First-principles data

β-GaAlO3 [C2/m], +1.2% biaxial strain in the (010) plane by HSE06@PBE → computed lowest direct band-gap energy E_dir 4.923 eV [measured: GaAlO3 (alloy, R-3c): band gap 6.45 eV (film, XPS energy-loss onset)]
W2S3Se [P-6m2], P-6m2 order with 15% unlike pairs by PBE+D3(BJ) → relative energy vs. P3m1 ordering 1.968 meV atom⁻¹
HfTiTe4 [P-3m1] by PBE+D3(BJ) → lattice constant a 3.792 Å, length of lattice vector c 12.93 Å, mass density 7.598 g/cm3, average nearest-neighbor distance 2.811 Å, smallest first-neighbour distance of titanium 2.765 Å, maximum distance from Ti to its first-shell neighbors 2.765 Å
TiW2HfO8 [#10] by PET-OMat-S (machine-learned potential) (remark: doubtful: it relaxed to a cell whose proportions differ from the given one's by over 8%) → average volume per atom 12.1 Å^3/atom
TaMo3S8 [Imm2], -1% uniaxial strain along [010] by r2SCAN+rVV10 → electronic density of states near the Fermi level (within about 0.4 eV) 0.215 states/eV per atom
TaPb2ScO6 [#123] by GGA-PBE → heat of formation -2.34 eV/atom
Ni3Pd3FeMn [#99] by WC → magnetic moment 1.19 Bohr magnetons per atom
Hg4S2SeTe [P3m1], -3% biaxial strain in the (11-20) plane by PET-OMat-S (machine-learned potential) → ΔE vs. the undeformed cell 10.03 meV atom⁻¹, mean in-plane normal stress in the tension-positive convention -1.634 GPa
MgCd2Zn3O6 [Cm] by MACE-MPA-0+D3(BJ) (machine-learned potential) → heat of formation -1.63 eV/atom
CdS [#186] by SevenNet-l3i5 (machine-learned potential) → heat of formation -0.65 eV/atom [measured: CdS (greenockite, P63mc): formation enthalpy -161.9 kJ/mol (298.15 K)]
SiC2 [#164], (0001) in-plane biaxial strain of +1% by non-SCC DFTB (tight binding) → ΔE vs. the undeformed cell 3.314 meV atom⁻¹, mean in-plane normal stress in the tension-positive convention 5.563 GPa
WS2 [#227], lattice fixed to that of SnS2 by GGA-PBEsol → average nearest-neighbor distance 2.494 Å, mean distance between the tungsten site and the 6 closest atoms 2.494 Å
GaRhLi2O4 [#164] by SCAN → average volume per atom 11.2 Å^3/atom
ReMo2S5Se [#156] by PBE+D3(BJ) → electronic density of states near the Fermi level (within about 0.2 eV) 0.361 states/eV per atom, spin polarization near EF 23.42 %, largest on-site spin moment 0.433 Bohr magnetons
MgSiO3 [R3c] by PBE0@PBE → computed lowest direct band-gap energy E_dir 7.809 eV [measured: MgSiO3 (enstatite, Pbca): band gap 8.8 eV (300 K, normal-incidence specular reflectance)]
CrMo3N4 [#12], 15 GPa by HSEsol → computed electronic band gap 0.00 eV
AlIn2As2Sb [#44], under uniaxial strain of +2.4% in the [001] direction by GGA-PBE → average volume per atom 30.0 Å^3/atom
MnO2 [P42nm], at 4 GPa by GGA-PBE → conduction-band effective mass 1.35 mₑ
ferroelectric orthorhombic HfO2 by HSE06 → computed electronic band gap 6.01 eV [measured: HfO2 (monoclinic, P21/c): band gap 5.8 eV]
WTiGe [#189], 12 GPa by SCAN → electronic density of states near the Fermi level (within about 0.2 eV) 0.770 states/eV per atom
ordered Ge1.5Si1.5N4 [#174], (0001) in-plane biaxial strain of +3% by GGA-PBEsol (remark: doubtful) → mh* (harmonic average over directions) 1.925 mₑ, ΔE vs. the undeformed cell 28.63 meV atom⁻¹
Mg2GeSiN4 [#7] by PET-OMat-S (machine-learned potential) → B0 157 GPa
AlB3Sb4 [#12] by r2SCAN+D3(BJ) → mass density 5.671 g/cm3, average nearest-neighbor distance 2.223 Å, lattice constant a 26.24 Å, unit-cell parameter b 3.664 Å, length of lattice vector c 6.661 Å, lattice parameter β (conventional cell) 91.94 deg
Na5Sb5P6H2 [Cm], +3% shear strain between [100] and [010] by GGA-PBE → conduction-band effective mass 0.43 mₑ
BaFCl [#129], (100) in-plane biaxial strain of -1% by GLLB-SC → computed lowest direct band-gap energy E_dir 9.278 eV
GeZnSe2 [P4mm], at 6 GPa by rev-vdW-DF2 (remark: doubtful) → average nearest-neighbor distance 2.530 Å, mean distance between the selenium site and the 4 closest atoms 2.585 Å
PbPd2ZrCa [#65] by rSCAN (remark: doubtful: it includes the strain energy of another functional's geometry) → heat of formation -0.62 eV/atom
HgCd2S3 [#156] by HSE06@PBE → computed lowest direct band-gap energy E_dir 1.165 eV
ZrS [#129], (001) in-plane biaxial strain of -2.25%, no out-of-plane cell relaxation by SevenNet-l3i5 (machine-learned potential) → ΔE vs. the undeformed cell 20.98 meV atom⁻¹, mean in-plane normal stress in the tension-positive convention -8.895 GPa
Sn4Pb2Se3Te3 [#10], (001) in-plane biaxial strain of -1.2% by HSE06 → computed electronic band gap 0.00 eV
SnCsClI2 [#47], under uniaxial strain of -1% in the [010] direction by PET-MAD-S 1.6 (machine-learned potential) → average volume per atom 42.0 Å^3/atom
TiSiC2 [#186], 4 GPa by GGA-PBE → lattice constant a 3.217 Å, length of lattice vector c 10.32 Å, mass density 3.588 g/cm3, average nearest-neighbor distance 1.912 Å, smallest first-neighbour distance of carbon 1.874 Å, maximum distance from C to its first-shell neighbors 2.104 Å